{"compound": "(100)-oriented TiAg surface", "space_group": "#129", "system": "7.1-Å-thick slab", "method": "r²SCAN", "DOS near EF (about ±0.2 eV) [states/eV per atom]": 0.807}
{"compound": "delafossite silver indium oxide", "space_group": "#166", "system": "Ge_In defect, 1 in every 7 substituted", "method": "LDA", "remark": "doubtful: it includes the strain energy of another functional's geometry", "substitutional energy [eV]": -0.12}
{"compound": "A15 Nb₃Ga", "system": "Al_Ga defect, 25% Al doping", "method": "PBEsol", "DOS near EF (about ±0.4 eV) [states/eV per atom]": 1.250}
{"compound": "LiHg3", "system": "(0001) film, about 7 Å thick", "method": "PBEsol", "a [Å]": 6.222, "mean nearest-neighbour distance [Å]": 3.038, "thickness d from the bottommost to the topmost atom [Å]": 5.167}
{"compound": "(112̄0)-oriented AlBNP surface", "space_group": "#156", "system": "9.5-Å-thick slab", "method": "MS2", "calculated VBM–CBM gap [eV]": 1.96}
{"compound": "(112̄0)-oriented ordered Cd₀.₅Zn₀.₅S₀.₅Se₀.₅ surface", "space_group": "#160", "system": "6.1-Å-thick slab", "method": "PBE+D3(BJ)", "surface energy σ [J m⁻²]": 0.57}
{"compound": "(100)-oriented AgO₄I surface", "space_group": "#121", "system": "7.8-Å-thick slab", "method": "RPBE", "ionisation energy [eV]": 6.38}
{"compound": "MgRuSn₄", "space_group": "#140", "system": "neutral Va_Ru defect, supercell of 24 atoms", "method": "PBEsol", "DOS near EF (about ±0.4 eV) [states/eV per atom]": 0.373}
{"compound": "alpha-AgF2", "space_group": "Pbca", "system": "sheet, 2 layers", "method": "r2SCAN+rVV10", "calculated VBM–CBM gap [eV]": 0.00, "experimental value": "bulk AgF2 (alpha-AgF2, Pbca): band gap = 2.2 eV (ceramic, spectroscopic ellipsometry)"}
{"compound": "(112̄0)-oriented Al₃BAs₄ surface", "space_group": "#160", "system": "7.7-Å-thick slab", "method": "LDA", "mean nearest-neighbour distance [Å]": 2.277, "vertical distance between the film's topmost and bottommost nuclei [Å]": 6.577, "smallest interatomic separation [Å]": 2.022}
{"compound": "K2BrCl", "space_group": "P4/mmm", "system": "neutral Br vacancy, 32-atom cell, from the pure elements", "method": "r²SCAN", "defect formation enthalpy ΔHf [eV]": 4.61}
{"compound": "Ba₂LaSbO₆", "space_group": "#148", "system": "Mg_La defect, 1 in every 4 substituted", "method": "HSEsol", "remark": "doubtful", "net spin magnetisation per cell [μ_B]": 0.999}
{"compound": "rhombohedral tungsten disulfide", "system": "sheet, 1-layer", "method": "HSE06", "ionisation energy [eV]": 6.06, "experimental value": "WS2 (R3m): ionisation energy = 5.74 eV (film, 1 layer)"}
{"compound": "Fe3Si", "space_group": "Fm-3m", "system": "(110) surface, 5.9 Å film", "method": "PBE", "mean nearest-neighbour distance [Å]": 2.411, "vertical distance between the film's topmost and bottommost nuclei [Å]": 4.003, "smallest interatomic separation [Å]": 2.403}
{"compound": "ordered W₀.₇₅Mo₀.₂₅Ge₀.₂₅Si₁.₇₅", "space_group": "#6", "system": "neutral Va_Si defect (site 2 of 7), 24-atom supercell, elemental reference states", "method": "rev-vdW-DF2", "remark": "doubtful: it includes the strain energy of another functional's geometry", "defect formation enthalpy ΔHf [eV]": 2.48}
{"compound": "Ta₂PdS₆", "space_group": "#12", "system": "sheet, 1-layer", "method": "LDA", "cleavage energy [J m⁻²]": 0.32}
{"compound": "LaAs₃O₉", "space_group": "#20", "method": "BLYP", "calculated width of the largest electronic gap close to EF [eV]": 2.821, "calculated electronic gap between occupied and empty levels [eV]": 2.821}
{"compound": "RbLi₂Au₃", "space_group": "#164", "method": "PBEsol", "remark": "doubtful: it includes the strain energy of another functional's geometry", "ΔHf [eV per atom]": -0.28}
{"compound": "ordered Sn₀.₅Si₀.₅O₂", "space_group": "#4", "method": "MS2", "remark": "doubtful: it includes the strain energy of another functional's geometry", "ΔHf [eV per atom]": -2.19}
{"compound": "ordered W₀.₅Mo₀.₅Se₁.₅Te₀.₅", "system": "sheet", "method": "HSE03", "remark": "doubtful", "electron affinity χ [eV]": 3.92}
{"compound": "titanium dioxide(B)", "space_group": "#12", "method": "LDA", "remark": "doubtful: it includes the strain energy of another functional's geometry", "ΔHf [eV per atom]": -3.41, "experimental value": "TiO2 (rutile, P42/mnm): formation enthalpy = -944.75 kJ/mol, or -3.2639 eV/atom (298.15 K, oxygen combustion calorimetry)"}
{"compound": "ordered NiGe₀.₅Si₀.₅", "space_group": "#26", "method": "PBEsol", "a [Å]": 3.387, "b-axis length [Å]": 5.641, "lattice parameter c [Å]": 5.223, "calculated density [g cm⁻³]": 7.258, "mean nearest-neighbour distance [Å]": 2.292, "smallest interatomic separation [Å]": 2.268}
{"compound": "1T-iridium ditelluride", "system": "Bi_Te defect, 1 in every 18 substituted", "method": "PBE+D3(BJ)", "substitutional energy [eV]": 0.54}
{"compound": "NbWSe₄", "space_group": "#187", "system": "In_W defect, 1 in every 4 substituted", "method": "PBE+D3(BJ)", "substitutional energy [eV]": 3.67}